We ran DFT (r2SCAN) on CsNaMgO$_2$ in C2/c and found that its mean clamped-ion dielectric constant is 3.174 and its orientationally averaged refractive index in the long-wavelength limit is 1.782.
When Sr$_3$CuAg$_2$As$_3$ in R32 (at 6 GPa) is calculated with hybrid DFT (HSE06), the cell volume per atom is 22.4 A^3/atom.
When lanthanum fluoride selenide in R-3m is calculated with DFT (PBEsol) (remark: without LO-TO splitting), the highest phonon wavenumber at q = 0 (without LO–TO splitting) is 363 1/cm.
We ran r²SCAN+D3(BJ) on Pt5Se6Te4 in P3m1 and found that its cell length a is 3.876 Å, its lattice parameter c is 25.43 Å, its density is 9.835 g/cc, its mean nearest-neighbor separation is 2.586 Å, its shortest Se–neighbor distance in the first coordination shell is 2.552 Å and its longest Se bond length in the first coordination shell is 2.575 Å.
We ran DFT (r2SCAN) on KSbS$_2$ in C2/c (+1.5% uniaxial strain along [010], other dimensions held) and found that its mean nearest-neighbor separation is 2.637 Å, its shortest S–neighbor distance in the first coordination shell is 2.438 Å and its longest S bond length in the first coordination shell is 2.775 Å.
We ran PET-OMat-S (machine-learned potential) on In$_5$N$_4$Sb in I-4 and found that its modulus of rigidity (Hill average) is 37.66 GPa, its aggregate Young's modulus Y (VRH) is 99.08 GPa, its c$_{11}$ is 128.6 GPa, its c$_{12}$ is 61.54 GPa, its c$_{13}$ is 74.58 GPa and its c$_{33}$ is 127.4 GPa.
When MoAlB$_4$ in Immm is calculated with PET-OMat-S (machine-learned potential), the bulk modulus B is 238 GPa.
We ran rVV10 on Se$_2$PtS$_6$ in C2/m and found that its largest normal-mode wavenumber at the simulation cell's Brillouin-zone center is 314.6 1/cm.
When titanium trialuminide in Pmmm (on the lattice of NiAl3) is calculated with optB88-vdW, the D(E) averaged from about 0.2 eV below to about 0.2 eV above E$_F$ is 0.521 states/eV per atom and the mean Fermi velocity ⟨v$_F$⟩ is 3.384 10⁵ m/s.
When RuIrPbO$_6$ in P312 (at 8 GPa) is calculated with PET-OMat-S (machine-learned potential), the cell volume per atom is 12.7 A^3/atom.
We ran MACE-MPA-0 (machine-learned potential) on Zn$_6$InSn in P-6m2 (remark: doubtful: the cell is unstable against strain in DFT) and found that its c$_{11}$ is 67.46 GPa, its c$_{12}$ is 66.29 GPa, its c$_{13}$ is 42.87 GPa, its c$_{33}$ is 46.68 GPa and its c$_{44}$ is -6.46 GPa.
We ran DFT (r2SCAN) on Au$_2$HgGeTe$_4$ in I-42m (+1% uniaxial strain along [100]) and found that its lattice parameter c is 12.33 Å, its density is 7.703 g/cc, its mean nearest-neighbor separation is 2.701 Å, its shortest Te–neighbor distance in the first coordination shell is 2.657 Å, its longest Te bond length in the first coordination shell is 2.885 Å and its average transverse strain is -0.420 %.
We ran hybrid DFT (HSE06) on HfNiCu in I4mm (remark: without LO-TO splitting) and found that its highest phonon wavenumber at q = 0 (without LO–TO splitting) is 217 1/cm.
When LaPdSi in P-6m2 is calculated with DFT (r2SCAN), the in-plane ρλ product is 10.99 10⁻¹⁶ Ω m² and the c-axis resistivity–mean free path product is 38.51 10⁻¹⁶ Ω m².
When P$_4$O$_2$S$_2$TeSe in Cm is calculated with DFT (PBEsol) (remark: doubtful: it includes the strain energy of another functional's geometry), the enthalpy of formation is -0.40 eV per atom.
We ran DFT (r2SCAN) on LaNi$_2$Sn in R-3m and found that its cell volume per atom is 20.2 A^3/atom.
When Zr$_2$TiHfO$_8$ in C222 is calculated with DFT (r2SCAN), the enthalpy of formation is -3.60 eV per atom.
When BiSb$_3$STe$_5$ in Pm (+2.4% uniaxial strain along [001]) is calculated with r²SCAN+rVV10, the cell volume per atom is 32.6 A^3/atom.
We ran DFT (PBEsol) on CsAuC2 in P42/mmc and found that its calculated band gap is 1.79 eV.
We ran MACE-MPA-0 (machine-learned potential) on Ti5Ru3 in P4/mmm and found that its cell volume per atom is 15.0 A^3/atom.
We ran DFT (PBEsol) on YOBr in P4/nmm (on the lattice of LaOBr) (remark: without LO-TO splitting) and found that its highest phonon wavenumber at q = 0 (without LO–TO splitting) is 441 1/cm.
When Ti2SiC in P4/mmm is calculated with DFT (r2SCAN), the enthalpy of formation is -0.31 eV per atom.
When body-centered cubic molybdenum (-0.8% biaxial strain in the (111) plane) is calculated with revTPSS, the D(E) averaged from about 0.2 eV below to about 0.2 eV above E$_F$ is 0.598 states/eV per atom, the mean Fermi velocity ⟨v$_F$⟩ is 8.139 10⁵ m/s, the intraband plasma frequency ω$_p$ (isotropic average) is 8.746 eV, the intraband plasma frequency ω$_p$ (E ∥ ab) is 8.749 eV, the c-axis unscreened plasma energy is 8.739 eV and the ρ$_{0λ}$ averaged over transport directions is 5.981 10⁻¹⁶ Ω m². As measured, Mo (Im-3m) has a product of resistivity and mean free path of 7.7 10⁻¹⁶ Ω m² (film, 295 K, by Fuchs' model, Fuchs-Sondheimer fit of resistivity against thickness). As measured, unstrained Mo (Im-3m) has a plasma energy of 7.2 eV (295 K, Drude fit) and a plasma energy of 7.5 eV.
We ran DFT (PBEsol) on Sn2Pb2SeSTe2 in P2/m, #10 and found that its bulk modulus B is 51 GPa.